DFT results

At the rev-vdW-DF2 level, monoclinic GaAs₃Sb₄Se₄Te₈ (space group Pm, no. 6) shows a ΔHf of -0.14 eV/atom.
According to SevenNet-l3i5 (machine-learned potential), In3Ga2Sb5 (space group I-4m2) (+1.5% shear strain between [110] and [001]) has an E(ε) − E(0) of 0.399 meV per atom and a shearing stress of 0.252 GPa.
At the rev-vdW-DF2 level, ZrPt2Se6 (space group C2/m) shows an average volume per atom of 22.5 Å3/atom.
At the PBEsol+DMFT level, orthorhombic MnGe₂SeTe₂ (space group Immm, no. 71) (remark: not the ground state) shows a largest long-lived d-shell local moment in the paramagnetic state of 4.792 μ_B and a largest instantaneous d-shell moment m_inst of 4.815 μ_B.
At the rMS-RPBEl level, monoclinic CuAgSc₂S₃Te (space group Cm, no. 8) (same cell size and shape as CuAgAl₂S₃Te) (remark: doubtful) shows a hole conductivity effective mass (directional harmonic mean) of 0.915 m0.
At the PET-MAD-S 1.6 (machine-learned potential) level, orthorhombic La-Zn-Ag compound La₄ZnAg₅ (space group Amm2, no. 38) shows an arithmetic mean of the Voigt and Reuss shear moduli of 16.55 GPa, an E_Hill of 44.97 GPa, an isotropic Poisson ratio (VRH) of 0.358, a speed of sound (longitudinal, polycrystalline) of 3.169 km s⁻¹, a vt (polycrystal) of 1.490 km s⁻¹ and a Debye temperature derived from elastic moduli of 168.9 K.
Experiment gives SrHfO3 (Pnma) a band gap of 6.1 eV (film, spectroscopic ellipsometry). At the DFT-PBEsol level, tetragonal strontium hafnium oxide (space group I4/mcm, no. 140) (ε_[110] = +1.5%, uniaxial) shows a calculated minimum direct band gap of 4.071 eV.
At the DFT-r2SCAN level, monoclinic PbTiGeO₅ (space group C2/c, no. 15) (pressurized to 16 GPa) shows a unit cell dimension a of 6.526 Å, a b lattice parameter of 8.894 Å, a unit cell dimension c of 6.964 Å, a ρ of 7.209 g cm⁻³, a mean nearest-neighbour (NN) spacing of 1.841 Å and a longest center-to-vertex distance in the O coordination polyhedron of 1.980 Å.
At the PET-MAD-S 1.6 (machine-learned potential) level, orthorhombic magnesium tantalum sulfide MgTa₂S₄ (space group Imm2, no. 44) (pressurized to 4 GPa) shows a bulk modulus B0 of 100 GPa.
At the DFT-HSE06 level, triclinic VSeSN₃Cl₂ (space group P1̄, no. 2) shows a calculated minimum direct band gap of 1.749 eV.
At the PET-OMat-S (machine-learned potential) level, Fe2Ni7 (space group P-62m) shows a bulk modulus B0 of 193 GPa.
At the DFT-HSE06 level, orthorhombic Cd₅S₃Se₂ (space group Immm, no. 71) (sheared by +1.5% between the [001] and [100] axes) shows a calculated minimum direct band gap of 0.903 eV, an E(ε) − E(0) of 0.581 meV per atom and a shearing stress of 0.571 GPa.
At the DFT-r2SCAN level, monoclinic YLuCd₂P₂O₂ (space group P2/m, no. 10) shows a ρ of 6.684 g cm⁻³, a mean nearest-neighbour (NN) spacing of 2.347 Å, a unit cell dimension a of 6.955 Å, a b lattice parameter of 4.015 Å, a unit cell dimension c of 10.62 Å and a cell angle beta (conventional cell) of 102.6 degrees.
According to DFT-r2SCAN, trigonal MgHg₃Se₂Te₂ (space group P3m1, no. 156) has an average volume per atom of 32.1 Å3/atom.
According to DFT-PBEsol, cubic iron niobium fluoride FeNbF₆ (space group Fm3̄m, no. 225) (pressurized to 1.5 GPa) has a net magnetic moment μ of 0.38 μ_B/atom.
In the lab, Y2Ru2O7 (Fd-3m) shows a = 10.143 Å (pyrochlore, neutron powder diffraction). According to DFT-r2SCAN, pyrochlore yttrium ruthenate has a unit cell dimension a of 10.16 Å, a ρ of 6.226 g cm⁻³, a mean nearest-neighbour (NN) spacing of 2.057 Å, a min. Y–1NN distance of 2.200 Å and a longest center-to-vertex distance in the Y coordination polyhedron of 2.443 Å.
According to GW (G0W0 from PBEsol), orthorhombic aluminium tetraoxycarbide (Al₄CO₄) (space group Cmc2₁, no. 36) ((001) in-plane biaxial strain of +1%) has a calculated minimum direct band gap of 5.797 eV.
At the DFT-r2SCAN level, tetragonal Mn-Pt-Al compound Mn₂Pt₃Al (space group P4mm, no. 99) shows a net magnetic moment μ of 1.39 μ_B/atom.
At the LAK level, trigonal mercury magnesium telluride Hg₂MgTe₃ (space group P3̄m1, no. 164) shows a calculated band gap Eg of 0.00 eV.
At the DFT-HSE06 level, trigonal cesium silver ruthenium chloride CsAgRuCl₆ (space group P312, no. 149) shows a net magnetic moment μ of 0.22 μ_B/atom.
At the DFT-PBEsol level, tetragonal W-Pd-Ga compound WPd₆Ga (space group P4/mmm, no. 123) ((100) in-plane biaxial strain of -2%) shows an average volume per atom of 14.2 Å3/atom.
According to PBE0-1/3, rhombohedral CdAl₄P₄S (space group R3m, no. 160) has a calculated minimum direct band gap of 4.539 eV.
According to DFT-r2SCAN, tetragonal manganese copper phosphide MnCu₅P (space group P4/mmm, no. 123) has a net magnetic moment μ of 0.66 μ_B/atom.
At the PBEsol+D3(BJ) level, β-trigermanium tetranitride (sheared by +2.4% between the [11̄00] and [112̄0] axes) (remark: doubtful) shows a hole conductivity effective mass (directional harmonic mean) of 8.486 m0.
According to LAK, tetragonal rubidium titanium tungsten nitride Rb₂TiWN₄ (space group I4̄, no. 82) (+2% equibiaxial strain in (001), other strain components zero) has a hole conductivity effective mass (directional harmonic mean) of 0.710 m0.
According to DFT-r2SCAN, orthorhombic Ru-Ir-Cu-Al compound Ru₄IrCu₃Al₈ (space group Amm2, no. 38) has a calculated band gap Eg of 0.00 eV.
According to OFR2, hexagonal Ca-Au compound CaAu₂ (space group P6/mmm, no. 191) has a DOS near EF (about ±0.2 eV) of 0.295 states/eV per atom.
At the PET-OMAD-S (machine-learned potential) level, rhombohedral Ga₇N₂P₃As₂ (space group R3m, no. 160) shows a ΔHf of -0.21 eV/atom.
At the DFT-r2SCAN level, tetragonal Co₃GeTe₄ (space group I4̄2m, no. 121) (ferromagnetically ordered) shows a net magnetic moment μ of 0.88 μ_B/atom.
At the PET-OMat-S (machine-learned potential) level, hexagonal hafnium zirconium tungsten nitride Hf₂ZrW₃N₆ (space group P6̄2m, no. 189) shows an average volume per atom of 11.1 Å3/atom.
At the r²SCAN0 level, triclinic FeTeCl₇ (space group P1, no. 1) (pressurized to 8 GPa) shows a maximum local spin moment of 4.026 μ_B.
According to DFT-r2SCAN, orthorhombic gallium scandium nitride GaSc₂N₃ (space group Cmcm, no. 63) ((100) in-plane biaxial strain of -3%) has a calculated minimum direct band gap of 1.530 eV.